r²SCAN gives Sn4SSe3 in Cmmm a calculated band gap of 0.00 eV. Experimentally, Sn4SSe3 (alloy, Pnma) has a band gap of 0.99 eV (77 K). GGA-PBEsol gives L12 Cu3Pd (uniaxial strain ε = -1% along [001]) a density of states within about 0.2 eV of the Fermi level of 0.382 states/eV per atom, a mean Fermi velocity of 6.914 10⁵ m/s, an energy relative to the unstrained cell of 0.410 meV/atom and a uniaxial stress, positive in tension of -0.963 GPa. r²SCAN+rVV10 gives Ru2Mo in C2/m a density of states within about 0.2 eV of the Fermi level of 0.786 states/eV per atom. SevenNet-0 (machine-learned potential) gives CuPt12Mn3 in P4/mmm a shear modulus (Hill average) of 42.14 GPa, a Young's modulus (Hill average) of 118.8 GPa, an elastic constant C11 of 257.5 GPa, an elastic constant C12 of 199.3 GPa, an elastic constant C13 of 197.5 GPa and an elastic constant C33 of 260.4 GPa. WC gives AlNi2Li in P4/mmm a density of states within about 0.2 eV of the Fermi level of 0.431 states/eV per atom and a mean Fermi velocity of 4.724 10⁵ m/s. GGA-PBEsol predicts that AgPd8 in I4/mmm (biaxially strained by +2.4% in the (001) plane) has a density of states within about 0.2 eV of the Fermi level of 1.829 states/eV per atom, an energy relative to the unstrained cell of 6.741 meV/atom and a mean in-plane stress, positive in tension of 2.643 GPa. DFT-LDA predicts that MnCu2SiSSe3 in Cm (at the lattice parameters of Cu2CdSiSSe3) has a largest spin moment on one atom of 4.081 μB. GGA-PBEsol gives wurtzite ZnSe in P63mc an energy relative to the rocksalt structure of -254.3 meV/atom. r²SCAN+D3(BJ) gives germanium tetrafluoride in I-43m (at a pressure of 2 GPa) a volume of 13.3 Å³ per atom. MN15 predicts that α-PbO in P4/nmm (+2% uniaxial strain along [100], other dimensions held) has a calculated smallest direct gap of 4.615 eV. As measured, unstrained PbO (P4/nmm) has a smallest direct gap of 2.84 eV (300 K, optical absorption). HSE gives MnCoPd2Ni2 in P2/m (+0.75% uniaxial strain along [010]) a net magnetic moment of 1.52 μB per atom. HSE gives cubic antiperovskite Ca3GeO in Pm-3m (at 4 GPa) (remark: doubtful: two programs disagree under PBEsol) an extinction coefficient at 193 nm of 1.637. HSE gives orthorhombic dichromium boride (uniaxial strain ε = +3% along [100]) a volume of 9.2 Å³ per atom. When unstrained Cr2B (I4/mcm) is measured, the volume is 9.67 Å³/atom (diffraction). GLLB-SC predicts that wurtzite magnesium selenide in P63mc (uniaxial strain ε = -1.5% along [11-20]) has a hole mass (harmonic mean over directions) of 0.692 m_e. GGA-PBEsol gives GaAu3 in Immm a formation energy of -0.13 eV per atom. HSE predicts that AgCs2GeBr5Cl in I4mm (at the lattice parameters of Cs2AgPbBr5Cl) has a calculated band gap of 0.00 eV. HSE12s predicts that SnCd2Pb2Se5 in P-1 (P-1-ordered, unlike-pair fraction 60%) (remark: doubtful: it includes the strain energy of another functional's geometry) has an energy relative to the C2/m order of -10.08 meV/atom. PET-OMat-S (machine-learned potential) gives CoPtCuAl5 in P4mm a shear modulus (Hill average) of 31.98 GPa, a Young's modulus (Hill average) of 88.06 GPa, an elastic constant C11 of 141.9 GPa, an elastic constant C12 of 106.2 GPa, an elastic constant C13 of 102.7 GPa and an elastic constant C33 of 168.3 GPa. r²SCAN predicts that Nb2Zr2Ge3 in C2/m has a density of states within about 0.2 eV of the Fermi level of 0.402 states/eV per atom. HSE predicts that Zn2Cd5Se7 in R3m (biaxially strained by +1.5% in the (0001) plane) has a lattice constant a of 4.310 Å, a lattice constant c of 72.50 Å, a density of 5.319 g/cm³, a mean distance to the nearest neighbour of 2.588 Å, a shortest distance from Se to its first shell of neighbours of 2.464 Å and a longest distance from Se to its first shell of neighbours of 2.662 Å. HSE predicts that hafnium monosulfide in P63/mmc has an elastic Debye temperature of 423.4 K. GGA-PBEsol gives PtPd4S in C2/m a lowest optical phonon at the zone centre (negative if imaginary) of -135.0 cm⁻¹. r²SCAN predicts that TiHf2Se3Te3 in P3m1 has a density of states within about 0.2 eV of the Fermi level of 0.222 states/eV per atom. DFT-LDA gives anti-CdCl2-type cesium oxide a volume of 30.6 Å³ per atom. As measured, it has a volume of 33.10 Å³/atom (diffraction).